Computed values

the tetragonal SSe<sub>2</sub>Zn<sub>3</sub> (100) surface in I-4m2, #119 (film thickness 7.8 Å) was studied in DFT-HSE06, where its calculated energy gap equals 3.03 eV.

F substituting for O (site 3 of 4) in Mg3Zn4O7 in C2 (1 in 14) was studied in DFT-r2SCAN, where its substitutional energy equals 0.56 eV.

Within DFT-PBEsol, rhombohedral GeLaSeY in R3m, #160 (remark: without LO-TO splitting) is found to have a highest optical phonon frequency at Γ of 190 cm^-1.

Within DFT-r2SCAN, rhombohedral NiO<sub>6</sub>Pb<sub>2</sub>Pt in R3, #146 (remark: not the ground state) is found to have a DOS near E<sub>F</sub> (about ±0.4 eV) of 0.239 states/eV per atom, a spin polarization P close to the Fermi level of -12.57 % and a maximum spin magnetic moment on a single atom of 1.633 μ_B.

tetragonal N<sub>2</sub>SbU<sub>2</sub> in I4/mmm, #139 was studied in DFT-PBEsol, where its volume equals 17.6 A^3/atom. Experiment gives it a volume of 18.67 Å³/atom (diffraction).

Within HISS, the orthorhombic ordered BaS<sub>0.2</sub>Se<sub>0.8</sub> (100) surface in Immm, #71 (film thickness 6.9 Å) is found to have a calculated energy gap of 2.17 eV.

Within MACE-MPA-0 (machine-learned potential), tetragonal H<sub>2</sub>PdRb<sub>2</sub> in I4/mmm, #139 is found to have a second-order elastic constant C<sub>11</sub> of 25.31 GPa, a second-order elastic constant C<sub>12</sub> of 14.96 GPa, a second-order elastic constant C<sub>13</sub> of 7.70 GPa, a second-order elastic constant C<sub>33</sub> of 39.35 GPa and a second-order elastic constant C<sub>44</sub> of -2.05 GPa.

Within DFT-PBEsol, rhombohedral AlLa<sub>2</sub>O<sub>6</sub>Sc in R-3, #148 is found to have a direction-averaged optical dielectric constant of 4.979, an isotropically averaged refractive index n(λ → ∞) of 2.231 and a birefringence Δn (n<sub>e</sub> − n<sub>o</sub>) of -0.071.

Within DFT-PBEsol, Te<sub>Se</sub> (next to 1 Nb and 2 Zr) in a sheet of NbSe<sub>6</sub>Zr<sub>2</sub> (1-in-18 replacement) is found to have an electron work function of 5.03 eV.

the tetragonal CaRh<sub>2</sub>Y (110) surface in P4/mmm, #123 (film thickness 4.8 Å) was studied in HSE03, where its calculated energy gap equals 0.00 eV.

Within DFT-PBEsol, Sb<sub>Bi</sub> in a sheet of BiPd<sub>5</sub>Se<sub>2</sub> (1-in-4 replacement) is found to have a substitutional energy of -0.59 eV.

Co3Ga4 in R-3m was studied in DFT-PBEsol, where its bulk modulus B<sub>0</sub> equals 167 GPa.

Within vdW-DF-cx, the (11-20) surface of PdCu2Sn2 in P-6m2 (8.8 Å film) is found to have an electron work function of 4.67 eV.

the NiAs-type magnesium telluride (11-20) surface in P6<sub>3</sub>/mmc, #194 (film thickness 10.5 Å) was studied in revTPSS (remark: doubtful: it includes the strain energy of another functional's geometry), where its E<sub>surf</sub> equals 0.51 J/m2.

triclinic Ga<sub>2</sub>MgS<sub>2</sub>Te<sub>2</sub> in P1, #1 was studied in DFT (LDA), where its calculated energy gap equals 1.57 eV.

Within DFT-PBEsol, neutral V<sub>In</sub> in hexagonal In<sub>2</sub>N<sub>2</sub>Sr in P6<sub>3</sub>/mmc, #194 (40-atom supercell) is found to have a calculated widest gap in the density of states around E<sub>F</sub> of 0.218 eV and a calculated ε(lowest unoccupied) − ε(highest occupied) of 0.000 eV.

Ba3FeSn2O9 in P-3m1 was studied in SOGGA, where its DOS near E<sub>F</sub> (about ±0.4 eV) equals 0.145 states/eV per atom, its spin polarization P close to the Fermi level equals 34.07 % and its maximum spin magnetic moment on a single atom equals 3.204 μ_B.

Sb<sub>Ta</sub> in trigonal Ba<sub>3</sub>LaO<sub>9</sub>Ta<sub>2</sub> in P-3m1, #164 (1-in-6 replacement) was studied in optB86b-vdW (remark: doubtful: the average over energy may be far from the value at the Fermi level itself, and can even change the other way), where its DOS near E<sub>F</sub> (about ±0.4 eV) equals 0.155 states/eV per atom.

the tetragonal AlCaPt (100) surface in P4/nmm, #129 (film thickness 4.2 Å) was studied in MS0, where its electron work function equals 2.70 eV.

A neutral Zn vacancy (8-fold site) in Sr2Zn6Sn3 in P31m (33-atom cell, from the pure elements) was studied in PET-OMat-S (machine-learned potential), where its energy of formation equals 0.67 eV.

Neutral V<sub>Sb</sub> (site 3 of 4) in rhombohedral Al<sub>7</sub>As<sub>3</sub>Sb<sub>4</sub> in R3m, #160 (42-atom supercell) was studied in DFT (LDA), where its calculated ε(lowest unoccupied) − ε(highest occupied) equals 0.000 eV.

tetragonal AgAu<sub>4</sub>Mn in P4/mmm, #123 was studied in MACE-MPA-0 (machine-learned potential) (remark: not the ground state; without LO-TO splitting), where its highest optical phonon frequency at Γ equals 158 cm^-1.

cubic iridium dioxide in Pa-3, #205 was studied in DFT (LDA), where its DOS near E<sub>F</sub> (about ±0.4 eV) equals 0.599 states/eV per atom.

Within DFT-r2SCAN, the monoclinic O<sub>6</sub>SnSr<sub>2</sub>Zr (010) surface in P2<sub>1</sub>/c, #14 (film thickness 8.7 Å) is found to have an electron affinity χ of 3.06 eV.